DFT results

Pt3Cu2 [R-3m]
functional: MACE-MPA-0 (machine-learned potential)
cell volume per atom: 14.4 Å³ per atom

InSn [P-6m2], 3/3 superlattice
functional: DFT (LDA)
cell volume per atom: 25.5 Å³ per atom

TaNb3Ni4 [I4mm]
functional: HISS
cell volume per atom: 14.1 Å³ per atom

K2RuI6 [Fm-3m]
functional: DFT-PBEsol
cell volume per atom: 36.3 Å³ per atom

B19′ NiTi
functional: DFT (r2SCAN)
remark: doubtful
cell volume per atom: 13.5 Å³ per atom
measured: volume 13.64 Å³/atom (diffraction)

HfW2N [P4/nmm]
functional: hybrid DFT (HSE06)
cell volume per atom: 13.8 Å³ per atom

Ti3Te [Cmcm]
functional: hybrid DFT (HSE06)
cell volume per atom: 18.2 Å³ per atom

Sr2Sb2O4BrCl [P-1], 2 + 2 superlattice
functional: DFT (r2SCAN)
cell volume per atom: 22.0 Å³ per atom

LiMgYAg [F-43m], 1 + 1 superlattice
functional: MS2
cell volume per atom: 21.7 Å³ per atom

WPtAl [P4/nmm]
functional: MACE-MPA-0 (machine-learned potential)
cell volume per atom: 15.5 Å³ per atom

Cd4SeTe3 [P3m1]
functional: DFT-PBEsol
cell volume per atom: 32.4 Å³ per atom

La2AgAuIn6 [P4mm], 1 + 1 superlattice
functional: hybrid DFT (HSE06)
cell volume per atom: 25.6 Å³ per atom

AgAuAl2S4 [P3m1], 1 + 1 superlattice
functional: hybrid DFT (HSE06)
cell volume per atom: 18.3 Å³ per atom

Mg4Ta2Pd3Pt3 [Pmma], 2/2 superlattice
functional: DFT (r2SCAN)
cell volume per atom: 15.7 Å³ per atom

Hf2ZnN [R-3m]
functional: DFT (r2SCAN)
cell volume per atom: 15.3 Å³ per atom

Ti6MoFe [Pm-3]
functional: DFT (r2SCAN)
cell volume per atom: 15.5 Å³ per atom

Na4SiGeO6 [Cm], 2 + 2 superlattice
functional: r2SCAN+rVV10
cell volume per atom: 13.1 Å³ per atom

Mg2Sn2SbPAs2 [P1], 2/2 superlattice
functional: DFT-PBEsol
cell volume per atom: 28.3 Å³ per atom

GdLuTi4Ir4 [P4/mmm], 1/1 superlattice
functional: DFT (r2SCAN)
cell volume per atom: 19.1 Å³ per atom

Cr2C [I4/mcm]
functional: DFT-PBEsol
cell volume per atom: 8.7 Å³ per atom

MoCo3Ni4 [I4/mmm]
functional: EAM (force field)
cell volume per atom: 11.5 Å³ per atom

TaNbPd6 [P21/m], 2/2 superlattice
functional: DFT (r2SCAN)
cell volume per atom: 15.3 Å³ per atom

MgSiN2 [Cm]
functional: PET-OMAD-S+D3(BJ) (machine-learned potential)
cell volume per atom: 10.5 Å³ per atom

TaTiNb4Mo6 [Cmmm], 2/2 superlattice
functional: DFT-PBEsol
cell volume per atom: 16.1 Å³ per atom

MnRhCoAl [F-43m]
functional: DFT (LDA)
cell volume per atom: 11.9 Å³ per atom

BaMgO4 [C2]
functional: MACE-MPA-0 (machine-learned potential)
cell volume per atom: 14.2 Å³ per atom

B1 InSe
functional: SG4
cell volume per atom: 24.3 Å³ per atom

CdO [Fm-3m]
functional: DFT (LDA)
cell volume per atom: 12.6 Å³ per atom
measured: volume 12.95 Å³/atom (diffraction)

Ba2Zn4Si3Ge [Amm2]
functional: hybrid DFT (HSE06)
cell volume per atom: 20.9 Å³ per atom

SrNiS3 [P63/mmc]
functional: PET-OMat-S (machine-learned potential)
cell volume per atom: 20.3 Å³ per atom

CuInSeS [Pmm2], 3/3 superlattice
functional: hybrid DFT (HSE06)
cell volume per atom: 23.1 Å³ per atom

SrGeN [P4/nmm]
functional: vdW-DF3-opt1
cell volume per atom: 18.2 Å³ per atom